Computed values

According to rev-vdW-DF2, ordered Sr<sub>0.5</sub>Ca<sub>0.5</sub>Zr<sub>0.5</sub>Ti<sub>0.5</sub>O<sub>3</sub> in I-4, #82 has a theoretical band gap of 2.9 eV.

According to DFT-PBE, In4PAs3 in Pmm2 has an atomic volume of 29 A^3/atom.

At the DFT-PBEsol level, Ba2OsGaO6 in Fm-3m (remark: not the ground state) shows a bulk modulus K of 170 GPa.

At the PET-MAD-S 1.6 (machine-learned potential) level, Pd2Na in P63/mmc shows an elastic stiffness constant C<sub>44</sub> of 26.20 GPa, a Poisson's ratio from the Hill-averaged bulk and shear moduli of 0.316, a polycrystalline longitudinal sound velocity of 4.239 km s⁻¹, a polycrystalline shear wave velocity of 2.200 km s⁻¹ and a Debye characteristic temperature from elastic data of 281.0 K.

According to DFT (LDA), Sn<sub>2</sub>Si<sub>4</sub>C<sub>3</sub>Ge<sub>3</sub> in P3m1, #156 has an electronic density of states near the Fermi level (within about 0.4 eV) of 0.193 states/eV per atom.

According to DFT (LDA), ordered Sn<sub>0.25</sub>Si<sub>0.75</sub> in P-4m2, #115 (+3% biaxial strain parallel to (001), zero out-of-plane strain) (remark: without LO-TO splitting) has a highest-frequency Γ mode without LO–TO splitting of 424 cm⁻¹.

According to DFT-PBEsol, L12 PtNi<sub>3</sub> has an electronic density of states near the Fermi level (within about 0.2 eV) of 1.647 states/eV per atom, an average Fermi velocity of 2.530 10⁵ m/s, a spin polarization ratio near the Fermi energy of -67.50 % and a maximum site-projected spin moment of 0.762 Bohr magnetons.

According to DFT (LDA), MnCoGe in P6<sub>3</sub>/mmc, #194 has an electronic density of states near the Fermi level (within about 0.2 eV) of 0.733 states/eV per atom, a spin polarization ratio near the Fermi energy of -9.67 % and a maximum site-projected spin moment of 2.846 Bohr magnetons. In experiments on it, the ordered moment is 2.4 μB (hexagonal Ni2In-type, for Mn, NMR).

At the DFT-r2SCAN level, ordered Hg<sub>0.5</sub>Zn<sub>0.5</sub>Se in P3m1, #156 (remark: doubtful: the gap is so narrow that the bands may be inverted) shows a hole eff. mass (directional harmonic avg.) of 0.083 m_e.

According to MACE-MPA-0 (machine-learned potential), Bi<sub>2</sub>FeAlO<sub>6</sub> in R3, #146 has an elastic stiffness constant C<sub>44</sub> of 41.16 GPa, a Poisson's ratio from the Hill-averaged bulk and shear moduli of 0.299, a polycrystalline longitudinal sound velocity of 4.591 km s⁻¹, a polycrystalline shear wave velocity of 2.456 km s⁻¹ and a Debye characteristic temperature from elastic data of 353.3 K.

At the DFT-HSE06 level, InN in F-43m shows a theoretical direct band gap of 0.328 eV. In experiments on InN (F-43m), the band gap is 0.61 eV (zincblende, direct).

According to DFT-PBE, an atomically thin sheet of SnHgTeSe (uniaxially strained in-plane by -1.5%, normal to a shortest lattice vector) has a theoretical band gap of 0.0 eV.

At the DFT-PBE level, SrMg<sub>2</sub>Bi<sub>2</sub> in P-3m1, #164 shows a Hill shear modulus of 21.84 GPa, a VRH Young's modulus of 53.75 GPa, an elastic stiffness constant C<sub>11</sub> of 64.77 GPa, an elastic stiffness constant C<sub>12</sub> of 20.78 GPa and an elastic stiffness constant C<sub>13</sub> of 18.01 GPa.

At the revPBE+D3(BJ)+U level, ordered Cd<sub>0.5</sub>Zn<sub>0.5</sub>Te in R3m, #160 (under +2.4% shear between [1-100] and [0001]) shows a theoretical band gap of 1.0 eV.

At the DFT-PBE level, Co<sub>2</sub>Cu<sub>3</sub> in R-3m, #166 (+1% isotropic strain within the (0001) plane) shows a magnetic moment of 0.6 μB per atom.

At the PET-OMat-S (machine-learned potential) level, VMo<sub>3</sub>N<sub>4</sub> in P-3m1, #164 (+2% biaxial strain parallel to (0001), zero out-of-plane strain) shows a strain energy E<sub>s</sub> of 18.48 meV atom⁻¹ and an average in-plane stress (σ<sub>xx</sub> + σ<sub>yy</sub>)/2 (tensile > 0) of 14.45 GPa.